Compound; Symmetry; System; Functional; Remark; Result; observed
YIr4In; F-43m; on the lattice of YNi4In; r2SCAN meta-GGA; -; "mean distance to the nearest neighbour 2.608 Å; mean distance from the Ir site to its 6 nearest neighbours 2.471 Å"; -
Bi5Y3O4; C2; on the lattice of Y3Sc5O4; TM; -; density of states within about 0.4 eV of the Fermi level 0.251 states/eV per atom; -
Al3CuTiPt; Pmm2; -; DFT (PBEsol); -; energy of formation -0.46 eV per atom; -
Ta5ZrC6; P-3m1; -; r2SCAN meta-GGA; -; density of states within about 0.4 eV of the Fermi level 0.285 states/eV per atom; -
Al2GaSc2N5; R3m; -; evGW@r2SCAN; -; computed smallest direct gap 3.302 eV; -
Ru2Mo2V3TiN4; C2; -; optPBE-vdW; -; volume 11.5 Å³ per atom; -
zinc-blende CdSe; F-43m; -; r2SCAN meta-GGA; -; "mean lattice thermal conductivity at 300 K 8.791 W/(m K); mean lattice thermal conductivity at 300 K with a single isotope of each element 9.101 W/(m K)"; CdSe (P63mc): thermal conductivity = 0.063 W/(cm K), or 6.3 W/(m K) (300 K)
Zn3NbTi2; P4/mmm; -; DFT (PBEsol); without LO-TO splitting; top optical phonon 257 cm⁻¹; -
Sc4Zr2In2ON; I4/mmm; -; MS-PBEl; -; energy of formation -1.20 eV per atom; -
alpha-Zn2V2O7; C2/c; -; r2SCAN meta-GGA; -; "lowest optical phonon at the zone centre (negative if imaginary) 73.52 cm⁻¹; mean electronic relative permittivity 4.148; long-wavelength refractive index (mean over directions) 2.037"; -
LaSi2NbO8; I-4m2; -; DFT (PBEsol); -; energy of formation -2.90 eV per atom; -
CaPbCl4; P4/mmm; -; rSCAN; -; volume 26.5 Å³ per atom; -
Zn2Mg2STe2Se; Pm; -; DFT (PBEsol); -; computed smallest direct gap 0.860 eV; -
HfCu4Al; F-43m; -; revTPSS; -; computed band gap 0.00 eV; -
Na3HF2; Immm; -; HSE06+BSE; -; "binding energy of the lowest direct exciton 1.951 eV; energy of the lowest bright exciton 4.837 eV; refractive index at 589 nm with excitons 1.621"; -
ScTiIrGa; P4mm; -; LAK; -; energy of formation -0.78 eV per atom; -
scheelite WCaO4; -; +2% uniaxial strain along [001]; DFT (PBEsol); -; computed band gap 4.11 eV; -
epsilon-Fe; -; +0.75% biaxial strain in the (11-20) plane; r2SCAN meta-GGA; -; "density of states within about 0.2 eV of the Fermi level 1.170 states/eV per atom; mean Fermi velocity 3.784 10⁵ m/s; energy relative to the unstrained cell 2.367 meV/atom; mean in-plane stress, positive in tension 4.992 GPa"; -
GeSiC; P-3m1; -; MS1; -; energy of formation 0.54 eV per atom; -
Pt3Mo; Pmmm; -; r2SCAN meta-GGA; -; "lattice constant a 2.769 Å; lattice constant b 3.970 Å; lattice constant c 5.524 Å; density 18.63 g/cm³; mean distance to the nearest neighbour 2.716 Å"; -
Al3Sc; R-3m; -; r2SCAN meta-GGA; -; "elastic constant C33 202.6 GPa; elastic constant C44 79.56 GPa; Poisson's ratio (Hill average) 0.167; longitudinal speed of sound in a polycrystal 8.135 km/s; transverse speed of sound in a polycrystal 5.142 km/s; elastic Debye temperature 654.5 K"; Al3Sc (Pm-3m): Poisson's ratio = 0.201
Pd2SrSiP; I4mm; on the lattice of SrPd2GeP; PET-OMAD-S (machine-learned potential); without LO-TO splitting; top optical phonon 316 cm⁻¹; -
CuAuSc; Cmcm; -; DFT-LDA; -; density of states within about 0.2 eV of the Fermi level 0.533 states/eV per atom; -
CdBa2F6; P-3m1; -; HSE06 hybrid DFT; -; volume 16.2 Å³ per atom; -
PNO; Cc; -1.5% biaxial strain in the (001) plane; r2SCAN meta-GGA; -; computed band gap 5.82 eV; -
Cu2STe; P-4m2; -; DFT (PBEsol); -; volume 20.1 Å³ per atom; -
SnIn5Ni6; R32; -; DFT (PBEsol); without LO-TO splitting; top optical phonon 234 cm⁻¹; -
Co3Si; Fm-3m; -; HISS; -; volume 11.4 Å³ per atom; -
rock-salt PbSe; -; +1% biaxial strain in the (110) plane, other dimensions held; r2SCAN+rVV10; -; "mean distance to the nearest neighbour 3.085 Å; shortest distance from Pb to its first shell of neighbours 3.085 Å; longest distance from Pb to its first shell of neighbours 3.101 Å"; -
ScCuO2; C2/m; -; HSE06 hybrid DFT; -; computed band gap 3.63 eV; ScCuO2 (phase not stated): optical gap = 3.3 eV
Zn4SSeTe2; Cm; -1.5% uniaxial strain along [010]; r2SCAN meta-GGA; -; volume 24.6 Å³ per atom; -
SnGeS4; I-4; -; DFT (PBEsol); -; volume 25.6 Å³ per atom; -